How well do first-principles methods describe C5H12BrNO (P21/m)?

Volume. In the lab it is 10.03 Å³/atom (293 K, diffraction). Calculations give 9.49 Å³/atom with r2SCAN+rVV10.